According to r²SCANh, La3Ga5SiO14 (space group P3) has a volume of 12.7 Å³/atom.
According to HSE06+D3, 2H-AlN has a volume of 10.1 Å³/atom. As measured, it has a volume of 10.43 Å³/atom (diffraction).
According to DFT (r2SCAN), UAlGe2 (space group P4/mmm) has a volume of 19.0 Å³/atom.
According to HSE06+D3, Al2GeTe (space group I-42d) has a volume of 25.7 Å³/atom.
According to DFT (r2SCAN), CdTeO4 (space group Pbcn) has a volume of 13.2 Å³/atom.
At the r²SCAN+rVV10 level, Y2Zn2Te (space group P-6m2) shows a volume of 24.1 Å³/atom.
According to DFT (r2SCAN), Y3MgAl (space group P42nm) has a volume of 27.8 Å³/atom.
According to DFT (r2SCAN), Ag6GeO4(SO4) (space group I41/amd) has a volume of 13.9 Å³/atom. In the lab, Ag6GeO4(SO4) (I41/amd) shows a volume of 14.42 Å³/atom (diffraction).
According to DFT (r2SCAN), Pd2AuHg (space group Fm-3m) has a volume of 16.9 Å³/atom.
According to HSE06+D3, RhTe6Br3 (space group R-3c) has a volume of 28.8 Å³/atom.
At the DFT-PBEsol level, Ti2ZnGe3 (space group Amm2) shows a volume of 15.3 Å³/atom.
At the r²SCAN+rVV10 level, BiIn2Te3 (space group Immm) shows a volume of 31.4 Å³/atom.
At the r²SCAN+rVV10 level, Sr4Se3 (space group R-3m) shows a volume of 34.4 Å³/atom.
According to DFT (r2SCAN), Ba4ZnO (space group Cmcm) has a volume of 44.9 Å³/atom.
According to DFT (r2SCAN), Pd2As (space group Cmc21) has a volume of 15.7 Å³/atom. In the lab, it shows a volume of 14.98 Å³/atom (diffraction).
At the HSE06+D3 level, Au2O(SeO3)2 (space group Pba2) shows a volume of 14.4 Å³/atom. Experiment gives it a volume of 14.18 Å³/atom (diffraction).
According to DFT (r2SCAN), BeGa2O4 (space group P21/m) has a volume of 11.2 Å³/atom.
At the DFT (r2SCAN) level, SrYSi4N7 (space group P63mc) shows a volume of 11.8 Å³/atom. Measurements on SrYSi4N7 (P63mc) find a volume of 11.57 Å³/atom (diffraction).
According to r²SCAN+rVV10, Sn4SbTe5 (space group I4/mmm) has a volume of 31.5 Å³/atom.
At the hybrid DFT (HSE06) level, C4N6 (space group Cmce) shows a volume of 18.2 Å³/atom.
At the r²SCANh level, lithium niobate-type MgGeO3 shows a volume of 9.3 Å³/atom. Measurements on MgGeO3 (C2/c) find a volume of 10.88 Å³/atom (293 K, diffraction).
At the DFT (r2SCAN) level, Ho2Pt8B (space group Amm2) shows a volume of 16.1 Å³/atom.
At the r²SCAN+rVV10 level, Mg3Si4O10(O2) (space group Cc) shows a volume of 12.0 Å³/atom.
According to r²SCAN+rVV10, Zn3BeS4 (space group I-42m) has a volume of 18.0 Å³/atom.
At the optB86b-vdW level, InGeSe (space group R-3m) shows a volume of 27.7 Å³/atom.
At the DFT (r2SCAN) level, B8 BeTe shows a volume of 19.4 Å³/atom.
According to DFT (r2SCAN), TmCrB4 (space group Pbam) has a volume of 9.6 Å³/atom.
According to DFT (r2SCAN), SrSeO4 (space group Pbcn) has a volume of 13.9 Å³/atom. Experiment gives SrSeO4 (P21/c) a volume of 14.52 Å³/atom (diffraction).
According to r²SCAN+rVV10, W2O3I4 (space group C2/m) has a volume of 26.5 Å³/atom.
According to DFT (r2SCAN), double perovskite Ba2MnMoO6 (space group Fm-3m) has a volume of 13.7 Å³/atom. Experimentally, it has a volume of 13.69 Å³/atom (diffraction).
At the DFT (r2SCAN) level, ordered Sn0.25Ge0.75 (space group P-4m2) shows a volume of 25.8 Å³/atom.
According to r²SCAN+rVV10, TlHPO3 (space group P21/c) has a volume of 14.6 Å³/atom.